DFT results

NbTaMgO6 (space group P-42_1m) was studied in PBEsol, where its volume equals 11.4 Å³ per atom. Within LDA, GaScCdC2 (space group P-4m2) is found to have a volume of 14.9 Å³ per atom. Cd2Cs2Cl3Br3 (space group P-6m2) (+2% biaxial strain in the (10-10) plane) was studied in PBE, where its volume equals 36.1 Å³ per atom. Ti3SrBa2O9 (space group P3m1) (-1.5% biaxial strain in the (001) plane) was studied in PBE (remark: doubtful: the cells may differ in a second way, such as a distortion that only some of them made, so their differences needn't come from the stated change), where its volume equals 12.8 Å³ per atom. Within r2SCAN, PbZrO3 (space group Amm2) is found to have a volume of 14.6 Å³ per atom. Experimentally, it has a volume of 14.36 Å³/atom (diffraction). Within PET-OMat-S (machine-learned potential), MoWN2 (space group P4/mmm) is found to have a volume of 10.3 Å³ per atom. Within PET-OMAD-S (machine-learned potential), monoclinic tungsten trioxide (space group P2_1/c) (-1.6% uniaxial strain along [100]) is found to have a volume of 13.6 Å³ per atom. Experimentally, unstrained WO3 (P21/c) has a volume of 13.24 Å³/atom (diffraction). Rb2Sn2O5 (space group P4/mmm) was studied in SevenNet-l3i5 (machine-learned potential), where its volume equals 16.9 Å³ per atom. Sn2LaKO6 (space group P4/mmm) was studied in PBEsol, where its volume equals 13.4 Å³ per atom. Ga2InBN4 (space group P3m1) was studied in r2SCAN, where its volume equals 11.1 Å³ per atom. Zn2MgO3 (space group Imm2) was studied in SevenNet-l3i5 (machine-learned potential), where its volume equals 12.3 Å³ per atom. Within rev-vdW-DF2, 2H-WTe2 (space group P63/mmc) (-0.75% biaxial strain in the (0001) plane) is found to have a volume of 25.2 Å³ per atom. Within PBEsol+D3(BJ), ordered ZnS0.75Se0.25 (space group Pm) is found to have a volume of 19.4 Å³ per atom. Within PBE, GaInAg4La2 (space group R-3m) is found to have a volume of 23.4 Å³ per atom. Sc2LuAlO6 (space group P-6m2) (at 1.5 GPa) was studied in LAK, where its volume equals 12.2 Å³ per atom. Within PET-OMAD-S (machine-learned potential), CdHgTe2 (space group Pmc21) is found to have a volume of 34.4 Å³ per atom. Within PBEsol, In3AlN2As2 (space group Pm) (-2.25% uniaxial strain along [100]) is found to have a volume of 18.8 Å³ per atom. ilmenite-type zinc metastannate (space group R-3) was studied in PBE, where its volume equals 12.1 Å³ per atom. ferroelectric lithium tantalate (space group R3c) was studied in MACE-MPA-0 (machine-learned potential), where its volume equals 10.9 Å³ per atom. Experiment gives it a volume of 10.56 Å³/atom (diffraction). Within PBE, hcp palladium is found to have a volume of 15.6 Å³ per atom. In the lab, Pd (Fm-3m) shows a volume of 14.71 Å³/atom (diffraction). AlFeBi2O6 (space group P4/mmm) was studied in MACE-MPA-0 (machine-learned potential), where its volume equals 11.5 Å³ per atom. Within PBEsol, germanium carbide (GeC) (space group Cm) is found to have a volume of 12.1 Å³ per atom. Within PBE, ordered CdS0.5Se0.5 (space group P-4m2) (+1.5% biaxial strain in the (110) plane) is found to have a volume of 28.1 Å³ per atom. NbTa2N3 (space group P3) was studied in PBEsol, where its volume equals 11.2 Å³ per atom.